Task: estimate the r2SCAN+U result for NiNbO₃ (P1̄).
Answer: net magnetic moment μ 0.00 Bohr magnetons per atom

Experiment gives CeSc3(BO3)4 (R32) a volume of 11.03 Å³/atom (diffraction).
Q: What does r²SCAN give for huntite-type CeSc₃(BO₃)₄?
A: The average volume per atom is 11.1 A^3/atom.

Q: What does r²SCAN give for η-Mn₃N₂?
A: The modulus of rigidity (G) is 93 GPa and the Young modulus is 229 GPa.

Task: estimate the r2SCAN+rVV10 result for YHg2Te (Cmcm).
Answer: calculated density 9.89 g/cm³, decomposition energy (negative if stable) 1 meV atom⁻¹, atomization energy per atom 2.94 eV atom⁻¹ and Fermi-level density of states 0.48 per eV per atom

Q: What does r²SCAN give for Nd4Al2O9 (P21/c)?
A: The formation energy from the elements is -3.57 eV atom⁻¹.

Q: What does r²SCAN give for RbLaCdTe₃ (Cmcm)?
A: The e-ph coupling parameter for 0.1 doped holes per atom using the r²SCAN functional is 0.33, the ω_log (r2SCAN, 0.1 holes/atom) is 5.3 meV, the anisotropic Tc at a doping of 0.1 holes per atom (r2SCAN) is 0.0 K and the superconducting Tc at 0.1 holes/atom (r2SCAN) is 0.0 K.

Task: estimate the r²SCAN result for a (101̄0) slab of Nb₂MnFe₃ (P6₃/mmc).
Answer: surface formation energy 2.68 J/m²

Q: What does r²SCAN give for Al₂SnTe (I4̄2d)?
A: The calculated density is 4.11 g/cm³, the decomposition energy (negative if stable) is 78 meV atom⁻¹ and the atomization energy per atom is 3.33 eV atom⁻¹.

Task: estimate the r²SCAN result for CuGaAl₄Se₈ (P4̄2m) (remark: with a line 81% as strong at 275 cm⁻¹).
Answer: phonon frequency with the largest IR intensity 360 cm-1

Q: What does PBEsol give for La2InN (Cmcm)?
A: The compression modulus is 72 GPa.

Q: What does r2SCAN+rVV10 give for CaRhP (Pnma)?
A: The net magnetic moment μ is 0.00 Bohr magnetons per atom.

Task: estimate the r²SCAN result for Zr6N (P-31m).
Answer: electrical resistivity due to phonon scattering at 300 K in the direction of highest conductivity (r²SCAN plus any spin-orbit coupling correction) 78.29 μΩ-cm

Task: estimate the r2SCAN, from the optical spectrum result for Y2CoSi2 (C2/m).
Answer: ħω_p (Drude) 2.31 eV

Task: estimate the r2SCAN+rVV10 result for InI7 (P-1).
Answer: compression modulus 12 GPa

Q: What does r²SCAN give for Hg₂BeTe₃ (Cc) (temperature: 300)?
A: The lattice thermal conductivity along the c axis at 300 K (BTE, r2SCAN) is 0.72 W/m·K.

Q: What does r²SCAN give for Sc5GeS4 (I4/m)?
A: The r.m.s. velocity on the Fermi surface is 6.05 10⁵ m/s, the plasma frequency ωp along a is 4.48 eV, the Drude plasma frequency for E ∥ b is 4.48 eV and the ωp (E ∥ c) is 5.14 eV.

Q: What does r²SCAN give for Fe₅Co₆Ga (Immm)?
A: The calculated density is 8.47 g/cm³, the decomposition energy (negative if stable) is 0 meV atom⁻¹, the atomization energy per atom is 4.78 eV atom⁻¹ and the Fermi-level density of states is 0.18 per eV per atom.

Task: estimate the PBEsol, with the gap widened to HSE06's result for ScGaN₂ (Pmc2₁).
Answer: high-frequency dielectric constant with the band gap corrected to the HSE06 value 5.6 and ε_static (Eg widened to the HSE06 value) 12.3

Q: What does r2SCAN+rVV10 give for Cd₃Ti₂O₇ (Cmc2₁)?
A: The calculated density is 6.52 g/cm³, the decomposition energy (negative if stable) is 34 meV atom⁻¹ and the atomization energy per atom is 5.15 eV atom⁻¹.

Q: What does perturbation theory (r2SCAN) give for Ba₂(CN₂)F₂ (Cmce) (temperature: 900, bands: hse06, carriers: holes, doping: 19)?
A: The ε∞ (AMSET input) is 3.0.

Q: What does r²SCAN give for SrNi₅P₂ (Immm)?
A: The formation energy from the elements is -0.57 eV atom⁻¹.

Q: What does r²SCAN give for Tm₂Ta₃Ge₄ (P2₁/c)?
A: The formation energy from the elements is -0.72 eV atom⁻¹.

In the lab, Cu2CdSiS4 (wurtz-stannite, Pmn21) shows a band gap of 2.45 eV (300 K, indirect).
Q: What does HSE06 give for Cu₂CdSiS₄ (I4̄2m)?
A: The theoretical Eg is 2.33 eV.

Q: What does r²SCAN give for a (102) slab of Sr₅Bi₂O₂ (P4/mmm)?
A: The surface formation energy is 0.67 J/m².

Q: What does r²SCAN give for BaRhIn₄ (Pmma)?
A: The λ⟨ω²⟩ (r2SCAN, with any SOC correction) is 37 meV² and the r2SCAN logarithmically averaged phonon energy ħω_log, with the spin-orbit coupling correction if any is 9.6 meV.

Q: What does Ziman's formula (on r2SCAN's electron-phonon coupling, with PBEsol's spin-orbit correction) give for CaAuIn₂ (Cmcm)?
A: The phonon-limited TCR at 300 K (r2SCAN, including any SOC correction) is 0.346 % per K.

Experiment gives YbPb (P4/mmm) a formation enthalpy of -130 kJ/mol (300 K, direct synthesis calorimetry).
Task: estimate the r²SCAN result for YbPb (P4/mmm).
Answer: formation energy from the elements -0.64 eV atom⁻¹

Task: estimate the HSE06 result for CuBe₂GaSe₄ (I4̄2m).
Answer: theoretical Eg 2.77 eV

Task: estimate the r²SCAN result for Na₄GaAl₂Si₃O₁₂I (Cc).
Answer: average volume per atom 16.0 A^3/atom

Q: What does r²SCAN give for Sc4GeTe3 (Cmmm)?
A: The mean imaginary relative permittivity ε″ due to interband transitions in the 800–2500 nm range is 7.9, the spectrally averaged (700–1350 nm) volume-normalised absorption of a small nanosphere in water is 8.7 μm² per μm³ and the spectrally averaged (400–700 nm) volume-normalised absorption of a small nanosphere in water is 14.7 μm² per μm³.

Q: What does r2SCAN+rVV10 give for Sc₄O (Cmce)?
A: The modulus of rigidity (G) is 43 GPa and the Young modulus is 109 GPa.

Task: estimate the r²SCAN result for Sc₄Ga₂O (Fd3̄m).
Answer: average volume per atom 17.3 A^3/atom